With MS-PBEl, we obtain for SrAuGa6 [P4/mmm] a volume of 20 Å³ per atom.
With DFT (PBEsol), we obtain for ordered Al$_{0.25}$Ga$_{0.75}$P$_{0.25}$As$_{0.5}$Sb$_{0.25}$ [P1, no. 1] a volume of 23 Å³ per atom.
Calculations on ordered Ta$_{0.5}$Nb$_{0.5}$C [P-3m1, no. 164] (external pressure of 4 GPa) with r2SCAN meta-GGA yield a volume of 13 Å³ per atom.
Calculations on C$_4$H$_{20}$B$_4$Cl$_2$P$_2$O$_6$ [P-1, no. 2] with HSE06+D3 yield a volume of 10 Å³ per atom.
Calculations on MgZn2SeTe2 [P3m1] with DFT (PBEsol) yield a volume of 28 Å³ per atom.
With SevenNet-0 (machine-learned potential), we obtain for ordered Hf$_{0.75}$Zr$_{0.25}$Fe [P4/mmm, no. 123] a volume of 16 Å³ per atom.
With r2SCAN meta-GGA, we obtain for LaGaOSe$_2$ [P4/nmm, no. 129] a volume of 21 Å³ per atom.
Calculations on Cu$_2$GeS$_3$ [Cm, no. 8] with DFT (PBEsol) yield a volume of 18 Å³ per atom.
With HSE06 hybrid DFT, we obtain for ordered Sn$_2$HgS$_{1.5}$Te$_{1.5}$ [Pm, no. 6] a volume of 30 Å³ per atom.
With DFT (PBEsol), we obtain for RuPdSi [P4/nmm, no. 129] a volume of 14 Å³ per atom.
With r2SCAN meta-GGA, we obtain for LaPt$_4$Al$_2$ [I4/mmm, no. 139] a volume of 17 Å³ per atom.
Calculations on ordered In$_{0.5}$Ga$_{0.25}$Al$_{0.25}$Sb [P3m1, no. 156] with r2SCAN+D3(BJ) yield a volume of 32 Å³ per atom.
With optPBE-vdW, we obtain for C$_{22}$F$_{14}$ [C2/m, no. 12] (external pressure of 4 GPa) a volume of 11 Å³ per atom. Experimentally, C22F14 (C2/m) at ambient pressure has a volume of 12.50 Å³/atom (diffraction).
Calculations on NiPtAg$_4$Cu$_{10}$ [Pm, no. 6] (uniaxial strain ε = -1.5% along [001]) with EAM (force field) yield a volume of 13 Å³ per atom.
Calculations on Au$_2$HgSiSe$_4$ [I-42m, no. 121] with vdW-DF2 yield a volume of 29 Å³ per atom.
Calculations on SnPtSe$_4$ [Imma, no. 74] with DFT (PBEsol) yield a volume of 25 Å³ per atom.